First-principles data

[PET-OMat-S (machine-learned potential)] Ti3IrRh2 in P4/mmm, #123 (remark: without LO-TO splitting): highest optical phonon frequency at Γ = 275 1/cm
[DFT-PBEsol] Li2InBS4 in I-4, #82 (remark: without LO-TO splitting): highest optical phonon frequency at Γ = 632 1/cm
[DFT-r2SCAN] Be3Zn2SeTe4 in R3m, #160, -2.25% strain applied along the [11-20] axis (remark: without LO-TO splitting): highest optical phonon frequency at Γ = 521 1/cm
[MACE-MPA-0 (machine-learned potential)] Ti3S in Cmcm, #63 (remark: without LO-TO splitting): highest optical phonon frequency at Γ = 298 1/cm
[DFT-PBEsol] BaIn2 in P6/mmm, #191 (remark: without LO-TO splitting): highest optical phonon frequency at Γ = 158 1/cm
[DFT-r2SCAN] CsGeSb in P3m1 (remark: without LO-TO splitting): highest optical phonon frequency at Γ = 207 1/cm
[DFT-r2SCAN] ordered CdS0.25Se0.75 in R3m, #160 (remark: without LO-TO splitting): highest optical phonon frequency at Γ = 274 1/cm
[DFT-r2SCAN] Cu2NiSiS4 in I-42m (remark: not the ground state; doubtful: the result may have an error that comes from the set-up or the analysis; without LO-TO splitting): highest optical phonon frequency at Γ = 480 1/cm
[DFT-PBEsol] GaAl3BAs5 in R3m, -0.75% biaxial strain in the (0001) plane (remark: without LO-TO splitting): highest optical phonon frequency at Γ = 633 1/cm
[DFT-HSE06] Li5Pd in P-62m (remark: without LO-TO splitting): highest optical phonon frequency at Γ = 419 1/cm
[r2SCAN+rVV10] GeH4 in C2/c, #15, at 8 GPa (remark: without LO-TO splitting): highest optical phonon frequency at Γ = 2253 1/cm
[SOGGA] rock-salt ScN, +4.5% strain along [111], no Poisson relaxation (remark: without LO-TO splitting): highest optical phonon frequency at Γ = 277 1/cm [experimental value: ScN (Fm-3m): highest zone-centre phonon = 340.7 cm⁻¹ (film, spectroscopic ellipsometry)]